Calculated properties

- orthorhombic tungsten cobalt boride W2CoB2 [Immm]: r2SCAN atomic volume 10.2 Å³ per atom; vs measured: volume 10.26 Å³/atom (diffraction)
- Tl2Se [P31m]: HSE06+D3 atomic volume 29.5 Å³ per atom
- BaGe2P2 [P42mc]: r2SCAN+rVV10 atomic volume 24.7 Å³ per atom; vs measured: volume 24.66 Å³/atom (diffraction)
- Na3V4O12 [P1]: r2SCAN atomic volume 12.6 Å³ per atom
- tetragonal lithium gadolinium antimonide LiGdSb2 [P4/nmm]: r2SCAN atomic volume 24.9 Å³ per atom
- ScAlO3 perovskite [Pnma]: r2SCAN0 atomic volume 9.1 Å³ per atom; vs measured: volume 9.30 Å³/atom (293 K, diffraction)
- rhombohedral intermetallic Ba2CuGa [R3m]: LDA atomic volume 34.3 Å³ per atom
- orthorhombic Ag4GeTe4 [Cmcm]: r2SCAN atomic volume 29.0 Å³ per atom
- orthorhombic dichromium boride: PBEsol atomic volume 9.1 Å³ per atom; vs measured: Cr2B (I4/mcm): volume 9.67 Å³/atom (diffraction)
- triclinic radium titanium oxide RaTi6O13 [P-1]: r2SCANh atomic volume 11.6 Å³ per atom
- rhombohedral intermetallic Li3Pd2Ga3 [R3m]: r2SCAN atomic volume 14.0 Å³ per atom
- CuCrO4 [P-1]: r2SCAN+U atomic volume 12.5 Å³ per atom
- antiperovskite Y3TlC: r2SCAN atomic volume 23.7 Å³ per atom
- cubic intermetallic GdPt3 [Pm-3m]: r2SCAN atomic volume 17.5 Å³ per atom; vs measured: volume 17.12 Å³/atom (diffraction)
- Ag2Pd14Te9 [I4/m]: PBEsol atomic volume 18.8 Å³ per atom; vs measured: volume 18.98 Å³/atom (diffraction)
- Pd2GaTe [Pmmn]: r2SCAN+rVV10 atomic volume 18.7 Å³ per atom